Simulation summary

When monoclinic yttrium tin germanide Y4Sn2Ge (C2/m) is calculated with r2SCAN, the formation energy is -0.8 eV per atom.

We ran r2SCAN+rVV10 on orthorhombic La4Sb2TeS (Imma) and found that its formation energy is -1.8 eV per atom.

When monoclinic TiAsTe4 (C2/m) is calculated with r2SCAN+rVV10, the formation energy is -0.4 eV per atom.

When monoclinic Ca-Mg-Au compound Ca4MgAu (C2/c) is calculated with r2SCAN, the formation energy is -0.3 eV per atom.

When trigonal Tl3YAs2O6 (P-3m1) is calculated with r2SCAN, the formation energy is -1.7 eV per atom.

We ran r2SCAN on rhombohedral Sr-Rh-Ga compound SrRh2Ga (R-3m) and found that its formation energy is -0.6 eV per atom.

We ran r2SCAN+U on TlInPuCl6 (Pc) and found that its formation energy is -1.6 eV per atom.

When Nb2PtSn (P4/mmm) is calculated with r2SCAN, the formation energy is -0.4 eV per atom.

We ran r2SCAN+rVV10 on RaSrBiAt (R3m) and found that its formation energy is -1.4 eV per atom.

We ran r2SCAN on hexagonal zirconium gold antimonide Zr5AuSb3 (P6_3/mcm) and found that its formation energy is -0.8 eV per atom.

We ran r2SCAN on tetragonal Ba-Zn-In-Ga compound Ba2Zn4In3Ga (P-4m2) and found that its formation energy is -0.4 eV per atom.

We ran r2SCAN on monoclinic cobalt selenide CoSe5 (P2/m) and found that its formation energy is -0.1 eV per atom.

We ran r2SCAN+U on BaBe2VF8 (R-3) and found that its formation energy is -3.6 eV per atom.

When tetragonal Ba-Ag-Au compound BaAg4Au8 (I4/mmm) is calculated with r2SCAN, the formation energy is -0.2 eV per atom.

We ran r2SCAN on tetragonal scandium niobium silicide ScNbSi (P4/nmm) and found that its formation energy is -0.7 eV per atom.

When Sc4IrPd2 (R-3m) is calculated with r2SCAN, the formation energy is -0.8 eV per atom.

When trigonal cesium holmium niobium oxide Cs3HoNb2O8 (P-3m1) is calculated with r2SCAN, the formation energy is -2.9 eV per atom.

When Ti13Rh8Al9 (R3m) is calculated with r2SCAN, the formation energy is -0.8 eV per atom.

When triclinic C16H13FN2O2 (P-1) is calculated with r2SCAN+rVV10, the formation energy is -0.2 eV per atom.

When K3Tl3CaBr8 (R-3m) is calculated with r2SCAN+rVV10, the formation energy is -1.6 eV per atom.

We ran r2SCAN+rVV10 on hexagonal potassium disulfide (K2S2) (P-62m) and found that its formation energy is -1.1 eV per atom. When it is measured, the formation enthalpy is -432 kJ/mol (powder, 298.15 K, National Bureau of Standards selected value from evaluated thermochemical measurements).

We ran r2SCAN on tetragonal Ni-Cu-Al compound Ni5Cu2Al (I4/mmm) and found that its formation energy is -0.2 eV per atom.

When hexagonal Sm-Au-Pb compound SmAuPb (P6_3/mmc) is calculated with r2SCAN, the formation energy is -0.7 eV per atom.

When monoclinic thallium indium bromide TlIn5Br6 (C2/m) is calculated with r2SCAN+rVV10, the formation energy is -0.7 eV per atom.

We ran r2SCAN+U on monoclinic vanadium fluoride V2F7 (P2_1) and found that its formation energy is -3.0 eV per atom.

When monoclinic Ca-Ni-Zn compound Ca3Ni2Zn4 (C2/m) is calculated with r2SCAN, the formation energy is -0.2 eV per atom.

When rhombohedral calcium platinum gallium boride Ca2Pt6GaB (R-3m) is calculated with r2SCAN, the formation energy is -0.8 eV per atom.

When monoclinic C18H14FNO4 (P2_1) is calculated with r2SCAN+rVV10, the formation energy is -0.2 eV per atom.

We ran r2SCAN on hexagonal Ti-Ag-Ga compound Ti5AgGa3 (P6_3/mcm) and found that its formation energy is -0.4 eV per atom.

When monoclinic potassium copper plutonium bromide KCuPuBr5 (C2/c) is calculated with r2SCAN+rVV10, the formation energy is -1.5 eV per atom.

When rhombohedral sodium manganese tin selenide Na3MnSn3Se8 (R-3m) is calculated with r2SCAN+rVV10, the formation energy is -0.8 eV per atom.

When triclinic Rb2Pu3O8(TeO3)2 (P-1) is calculated with r2SCAN+U, the formation energy is -2.2 eV per atom.